eta-TiNi3
functional: OFR2
isotropic shear modulus: 109 GPa
E_iso: 281 GPa
polycrystalline Poisson's ratio ν: 0.284
single-crystal elastic constant C11: 376 GPa
single-crystal elastic constant C12: 151 GPa
single-crystal elastic constant C13: 124 GPa

macedonite (lead titanium oxide)
functional: vdW-DF-cx
atomic volume: 12.5 Å^3/atom
lab value: volume = 12.66 Å³/atom (90 K, diffraction)